* ZrTi3Si4 (space group Pm): SevenNet-l3i5 (machine-learned potential) (remark: without LO-TO splitting) top zone-centre optical mode 429 1/cm
* MoSnPtS$_{6}$ (space group Cm): rVV10 (remark: without LO-TO splitting) top zone-centre optical mode 366 1/cm
* Cu2CdGeSe2Te2 (space group C2): SevenNet-l3i5 (machine-learned potential) (remark: without LO-TO splitting) top zone-centre optical mode 232 1/cm
* Ti2VNi (space group P4/mmm): HISS (remark: without LO-TO splitting) top zone-centre optical mode 321 1/cm
* silicon carbide (space group P4$_{2}$/mnm): PET-OMAD-S+D3(BJ) (machine-learned potential) (remark: without LO-TO splitting) top zone-centre optical mode 918 1/cm [experiment: SiC (3-layer polytype, F-43m): highest zone-centre phonon 795 cm⁻¹ (Raman)]
* Au$_{2}$Cu$_{3}$ (space group I4/mmm), external pressure of 3 GPa: GGA-PBEsol (remark: without LO-TO splitting) top zone-centre optical mode 221 1/cm
* MgCd3S2Se2 (space group R3m), +2% biaxial strain in the (0001) plane: GGA-PBEsol (remark: without LO-TO splitting) top zone-centre optical mode 285 1/cm
* NbAuLi (space group Cmme), at 6 GPa: r²SCAN (remark: without LO-TO splitting) top zone-centre optical mode 454 1/cm
* Nb$_{3}$CrC$_{4}$ (space group Pm$\bar{3}$m), +2% biaxial strain in (001), no Poisson relaxation: HSE06 (remark: without LO-TO splitting) top zone-centre optical mode 622 1/cm
* ZnAl$_{2}$SiN$_{4}$ (space group I$\bar{4}$2m), in the ZnAl$_{2}$GeN$_{4}$ lattice: BEEF-vdW (remark: without LO-TO splitting) top zone-centre optical mode 741 1/cm
* 4H-elemental silver, +2% biaxial strain in (0001), no Poisson relaxation: PET-OMAD-S (machine-learned potential) (remark: without LO-TO splitting) top zone-centre optical mode 167 1/cm
* CuBiOTe (space group P4/nmm), uniaxially strained by -1.5% along [100]: PET-MAD-S 1.6 (machine-learned potential) (remark: without LO-TO splitting) top zone-centre optical mode 390 1/cm